DFT results

With DFT-PBE, we obtain for Pb3Ge13 (P3m1) a V/N of 27 Å3/atom.
Calculations on CuTa (Cmcm) with AM05 yield a V/N of 14 Å3/atom.
With PET-OMat-S (machine-learned potential), we obtain for CeLaCo2Si2 (P4mm) (+1% biaxial strain in the (001) plane) a V/N of 20 Å3/atom.
With DFT (LDA), we obtain for MgZnO2 (R3m) a V/N of 11 Å3/atom.
Calculations on Y4Pd4SiBi (P4/m) with PET-OMAD-S (machine-learned potential) yield a V/N of 21 Å3/atom.
Calculations on NaLiMn2O4 (Pmm2) with SevenNet-0 (machine-learned potential) yield a V/N of 11 Å3/atom.
With DFT (LDA), we obtain for HfAg (P4/nmm) a V/N of 18 Å3/atom.
With DFT-r2SCAN, we obtain for HfZr2TiN4 (Pmm2) a V/N of 11 Å3/atom.
Calculations on In2LiGe (F-43m) with DFT-PBEsol yield a V/N of 21 Å3/atom.
With DFT (LDA), we obtain for AlN (aluminium nitride) (P6_3/mmc) a V/N of 15 Å3/atom. Measurements on AlN (P63mc) find a volume of 10.43 Å³/atom (diffraction).
Calculations on rutile tin(IV) oxide (-2% biaxial strain in the (001) plane) with DFT-PBE yield a V/N of 12 Å3/atom. As measured, unstrained SnO2 (P42/mnm) has a volume of 11.92 Å³/atom (diffraction).
With DFT (LDA), we obtain for Ni2AgSn (Fm-3m) (+1.5% uniaxial strain along [111]) a V/N of 14 Å3/atom.
With DFT (LDA), we obtain for GeBiSbS4 (I-4m2) (at 2 GPa) a V/N of 22 Å3/atom.
With EAM (force field), we obtain for Fe2PtPd3Ni2 (Pmm2) (+1.6% biaxial strain in the (001) plane) a V/N of 13 Å3/atom.
With DFT-r2SCAN, we obtain for ScKO2 (P6_3/mmc) (at 1.5 GPa) a V/N of 16 Å3/atom.
Calculations on Sc2In2BN5 (R3m) with DFT-PBEsol yield a V/N of 11 Å3/atom.